DFT results

compound; symmetry; system; lab value; method; remark; result
Rh6ScHf3Y2; I4mm, #107; -; -; DFT-r2SCAN; -; formation energy -0.96 eV per atom
L12 Pt3Co; -; -; volume = 14.06 Å³/atom (diffraction); AM05; -; volume 13.9 Å³ per atom
Ga3V2Ti; Cmmm, #65; -; -; MACE-MPA-0 (machine-learned potential); -; lowest optical phonon at the zone centre (negative if imaginary) 150.5 cm⁻¹
Bi2SrS4; R3m, #160; R3m order with 10% unlike pairs; -; PET-OMat-S (machine-learned potential); doubtful: it includes the strain energy of another functional's geometry; formation energy -0.71 eV per atom
NiPtZr3Hf3; R3, #146; -; -; HSE12s+SOC; -; calculated band gap 0.00 eV
AlKFr2Cl6; Fm-3m, #225; -; -; SCAN; -; electron effective mass 0.41 electron masses
Al4In2P3Sb3; P3m1, #156; -; -; DFT-HSE06; doubtful: it includes the strain energy of another functional's geometry; formation energy -0.34 eV per atom
LuNaTe2; P63/mmc, #194; -; -; DFT-r2SCAN; -; formation energy -1.48 eV per atom
Ga3Al5N4As4; Cm, #8; -; -; DFT-PBEsol; -; lowest optical phonon at the zone centre (negative if imaginary) 35.16 cm⁻¹
FeTi2F9; P-3m1, #164; -; -; DFT-r2SCAN; "doubtful; without LO-TO splitting"; highest zone-center phonon 529 cm⁻¹
FeRuSrO6; P-31c, #163; -4.5% biaxial strain in the (0001) plane, other dimensions held; -; DFT-HSE06; -; magnetic moment 0.67 μB per atom
ZnCd6S2Se5; R3m, #160; -1.2% biaxial strain in the (0001) plane; -; PET-OMat-S (machine-learned potential); -; "energy relative to the unstrained cell 2.142 meV/atom; mean in-plane stress, positive in tension -1.046 GPa"
YLiO2; P4/nmm, #129; -; -; MGGAC; -; calculated smallest direct gap 2.137 eV
LiZrPdAl; P42/mmc; -; -; PET-OMat-S (machine-learned potential); -; volume 16.4 Å³ per atom
MoSrF6; Fm-3m, #225; -; -; MS-B86bl; -; formation energy -2.89 eV per atom
LiNa2F6; P321; -; -; DFT-r2SCAN; -; formation energy -1.72 eV per atom
Pt3Cu3Co2; Pm, #6; -; -; TASK; -; calculated band gap 0.00 eV
Ti4AlGa; Cmmm; -; -; DFT-PBEsol; -; formation energy -0.32 eV per atom
SnSe2; P63/mmc, #194; -; SnSe2 (P-3m1): volume = 25.64 Å³/atom (diffraction); r2SCAN+D3(BJ); -; volume 24.9 Å³ per atom
Al5Pt2Ti; I4/mmm, #139; +1.2% uniaxial strain along [100]; -; PET-OMAD-S (machine-learned potential); -; volume 15.1 Å³ per atom
CoRhAl; F-43m; on the lattice of CoCuAl; -; DFT (LDA); -; magnetic moment 0.60 μB per atom
C16H4Br4N4; P-1, #2; +3.6% biaxial strain in the (100) plane; -; HSEsol; -; calculated band gap 2.35 eV
VSiC2; R3m, #160; -; -; DFT-r2SCAN; -; "density 3.916 g/cm³; mean distance to the nearest neighbour 1.905 Å; lattice constant a 3.096 Å; lattice constant c 15.80 Å; mean distance from the V site to its 4 nearest neighbours 1.958 Å"
Ta5Nb4; Fmmm; -; -; PET-OMAD-S (machine-learned potential); -; lowest optical phonon at the zone centre (negative if imaginary) 63.23 cm⁻¹